Simulation summary

With DFT-PBE, we obtain for BaMnPBi in I-4m2 (on the lattice of BaMnPSb) a net magnetic moment μ of 0.0 Bohr magnetons per atom.
Calculations on orthorhombic TaMoRhCo in Pmmm, no. 47 (pressurized to 7.5 GPa) with DFT-PBE yield a theoretical E_g of 0.0 eV.
With DFT-PBEsol, we obtain for monoclinic K2CO3 in P21/c, no. 14 a ΔE (vs. P63/mmc phase) of -10.74 meV/atom.
With DFT-r2SCAN, we obtain for α-NiS in P63/mmc, no. 194 (+2.4% biaxial strain parallel to (0001)) (remark: without LO-TO splitting) a maximum zone-center phonon frequency (no LO-TO splitting) of 287 1/cm. Experimentally, unstrained NiS (R3m) has a highest zone-centre phonon of 370 cm⁻¹ (Raman).
With SevenNet-0 (machine-learned potential), we obtain for monoclinic In2GeSiO7 in Cm, no. 8 an average volume per atom of 13 Å^3/atom.
With DFT-PBE, we obtain for tetragonal ordered NaReAs0.5P0.5 in P4mm, no. 99 (-1.5% biaxial strain parallel to (001)) an average volume per atom of 19 Å^3/atom.
With DFT-PBEsol, we obtain for orthorhombic KY2CuS4 in Cmcm, no. 63 a theoretical E_g^dir of 1.006 eV.
Calculations on diamond (C) (-0.75% biaxial strain parallel to (111)) with DFT-HSE06 yield a theoretical E_g^dir of 6.836 eV. When unstrained C (diamond, Fd-3m) is measured, the smallest direct gap is 7.4 eV (298 K).
With DFT-PBE, we obtain for tetragonal Sc3InAl2N6 in P4mm, no. 99 (under biaxial strain of +1.6% in the (001) plane, other dimensions fixed) an average nearest-neighbor distance of 2.089 Å, a d_min(N–first shell) of 2.037 Å and a first-shell N bond distance (max.) of 2.489 Å.
Calculations on Be3ZnO4 in Amm2 (+1.5% uniaxial strain along [010]) with DFT-PBE yield a theoretical E_g^dir of 3.498 eV.
With DFT-PBE, we obtain for orthorhombic TaTiO4 in Cmmm, no. 65 (under biaxial strain of +1.5% in the (100) plane, other dimensions fixed) a net magnetic moment μ of 0.1 Bohr magnetons per atom.
Calculations on orthorhombic ordered W0.5Mo0.5Ge0.5Si1.5 in Amm2, no. 38 (-1.5% uniaxial strain parallel to [010]) with DFT-PBE yield an average volume per atom of 14 Å^3/atom.
With DFT-PBEsol, we obtain for tetragonal RuNiGe2 in P4/mmm, no. 123 a mass density of 9.726 g/cm3, an average nearest-neighbor distance of 2.551 Å, a unit-cell edge length a of 3.012 Å, a c-axis length of 5.742 Å and an average distance from the Ge site to its 14 nearest neighbors of 2.738 Å.
Calculations on ScAlO3 in Cm (-1% biaxial strain in the (100) plane) with DFT-PBE yield a unit-cell edge length a of 12.78 Å, a unit-cell edge length b of 3.109 Å, a c-axis length of 5.903 Å, a mass density of 3.505 g/cm3, an average nearest-neighbor distance of 1.876 Å and a d_min(O–first shell) of 1.811 Å. As measured, unstrained ScAlO3 (perovskite, Pnma) has a density of 4.28 g/cm³.
With DFT-PBE, we obtain for barium monoferrite (BaFe2S4) in I4/m (+2% uniaxial strain along [100]) a highest spin magnetic moment among all atomic sites of 2.600 μ_B, an E(ε) − E(0) of 0.607 meV/atom and a σ (uniaxial, tension positive) of 0.471 GPa.
Calculations on KAgTe in P4/nmm with DFT-PBE yield a theoretical E_g^dir of 0.831 eV.